Simulation summary

r²SCAN predicts that Cd₃S₂Cl₂ (I2₁3, #199) has a formation energy of -1.0 eV per atom.
r2SCAN0 gives BiMg₁₅ScSi₇O₃₂ (Cm, #8) a formation energy of -3.0 eV per atom.
r²SCAN predicts that Zr3Fe2Ge2Si (Cmcm) has a formation energy of -0.6 eV per atom.
HSE predicts that K₆Si₂H₅S₄F (C2, #5) has a formation energy of -1.0 eV per atom.
r²SCAN predicts that Mg₂PN₃ (Cc, #9) has a formation energy of -1.0 eV per atom.
r2SCAN+rVV10 predicts that Ge₄Se₇F₂ (C2, #5) has a formation energy of -0.7 eV per atom.
r²SCAN gives beryllium nitride (Pn3̄m, #224) a formation energy of -0.9 eV per atom. As measured, Be3N2 (Ia-3) has a formation enthalpy of -589.9 kJ/mol, or -1.223 eV/atom (298 K).
HSE predicts that Zn₅GeF₁₂ (C2/m, #12) has a formation energy of -2.4 eV per atom.
HSE gives AgMo₃O₁₀ (P2/c, #13) a formation energy of -1.6 eV per atom.
r2SCAN+rVV10 gives Sr₅Ta₆O₂₀ (P1̄, #2) a formation energy of -3.4 eV per atom.
r2SCANh gives SrSnAs₂ (C2/c, #15) a formation energy of -0.7 eV per atom.
HSE06+D3 gives HgZnBiI (Pmma) a formation energy of -0.1 eV per atom.
r²SCAN gives Co2O3 (R-3c) a formation energy of -1.3 eV per atom.
r²SCAN predicts that MgVRuIr (Pmma, #51) has a formation energy of -0.4 eV per atom.
r²SCAN predicts that Sc₁₇TaMo₂TcO₃₆ (P1, #1) has a formation energy of -3.5 eV per atom.
r2SCAN+rVV10 gives La₂SbTe (P4/mmm, #123) a formation energy of -1.7 eV per atom.
HSE06+D3 gives lead selenide (Cmcm, #63) a formation energy of -0.6 eV per atom. In the lab, PbSe (Fm-3m) shows a formation enthalpy of -102.9 kJ/mol, or -0.5332 eV/atom (298 K).
r²SCAN gives silicon nitride (P2/m, #10) a formation energy of -1.2 eV per atom. Experimentally, Si3N4 (β, P63) has a formation enthalpy of -827.8 kJ/mol.
r²SCAN predicts that rutile GeO2 (P42/mnm) has a formation energy of -1.8 eV per atom. Experimentally, GeO2 (P42/mnm) has a formation enthalpy of -580.1 kJ/mol (298.15 K).
r2SCANh gives Ag₁₅InAl₁₆Te₈S₂₄ (P1, #1) a formation energy of -0.8 eV per atom.
r2SCAN+rVV10 predicts that Ba₃TaF₁₁ (Cmcm, #63) has a formation energy of -4.0 eV per atom.
r²SCAN gives CsLaTi₂O₆ (P4/mmm, #123) a formation energy of -3.2 eV per atom.
r2SCAN+rVV10 predicts that CsAgHfSe₃ (Cmcm, #63) has a formation energy of -1.2 eV per atom.
r²SCAN predicts that Zn₃Ga₆Ge₃As₄P₈ (C2, #5) has a formation energy of -0.4 eV per atom.
r²SCAN predicts that ScNiBC (P4/nmm, #129) has a formation energy of -0.6 eV per atom.
r2SCAN+rVV10 predicts that CaZnF4 (I41/a) has a formation energy of -3.4 eV per atom.
r²SCAN predicts that TmPdAs (Pnma, #62) has a formation energy of -1.3 eV per atom.
r²SCAN gives Mg3Hg2Be5F20 (Fddd) a formation energy of -3.2 eV per atom.
r²SCAN predicts that Ni₈GaSi₁₅ (F4̄3m, #216) has a formation energy of -0.4 eV per atom.
r2SCAN+rVV10 predicts that LiMg₃IrPtGa₂ (P4̄m2, #115) has a formation energy of -0.5 eV per atom.
r²SCAN gives scandium(III) telluride (R3̄m, #166) a formation energy of -1.4 eV per atom.
r2SCAN+rVV10 predicts that SrTi(BO₃)₂ (R3̄, #148) has a formation energy of -3.1 eV per atom.